DFT results

formula  symmetry  case  functional  remark  result  measured
Rb2MgCl2Br2  I4/mmm  -  PBEsol  without LO-TO splitting  highest optical phonon frequency at Γ 266 cm-1  -
Ba₂AgLiTe₂F₂  P-4m2, #115  -  SevenNet-l3i5 (machine-learned potential)  -  average volume per atom 25.6 Å³ per atom  -
Mg₃Ni₂₀B₆  Fm-3m, #225  -  PBE  -  average volume per atom 10.1 Å³ per atom  volume = 10.18 Å³/atom (diffraction)
Tm₃PbB  Pm-3m, #221  on the lattice of Tm3PbC  PBEsol  -  density of states within about 0.2 eV of the Fermi energy 4.684 states/eV per atom; spin polarization ratio near the Fermi energy -83.99 %; largest atomic spin magnetic moment 1.450 μ_B  -
CaGaIn  P6₃/mmc, #194  -  PBEsol  -  average volume per atom 23.4 Å³ per atom  -
Sn₆SSeTe₄  Cm, #8  on the lattice of Zn6SSeTe4  LDA  -  density of states within about 0.4 eV of the Fermi energy 0.367 states/eV per atom  -
Ni₇Ag₂  P-62m, #189  on the lattice of Ni7Cu2  r2SCAN  doubtful  elastic tensor component C44 26.15 GPa; ν (Hill average) 0.430; isotropic aggregate VP 5.784 km/s; polycrystalline shear wave velocity 2.031 km/s; Debye temperature from elastic wave velocities 310.6 K  -
Mn4C2PSe  P-6m2  -  r2SCAN+SOC  -  density of states within about 0.2 eV of the Fermi energy 0.439 states/eV per atom; largest atomic spin magnetic moment 3.060 μ_B; maximum absolute local orbital moment 0.014 μ_B  -
CdHgSeTe  Pmm2  -  PET-OMat-S (machine-learned potential)  -  average volume per atom 33.5 Å³ per atom  -
Sc2VAsO8  Amm2  +2.25% biaxial strain in the (001) plane  PBEsol  -  average volume per atom 13.2 Å³ per atom  -
Cd2Al3GaTe8  C2  -  HSE06  -  average volume per atom 32.9 Å³ per atom  -
B2NP  P3m1  -  r2SCAN  -  computed energy band gap 0.00 eV  -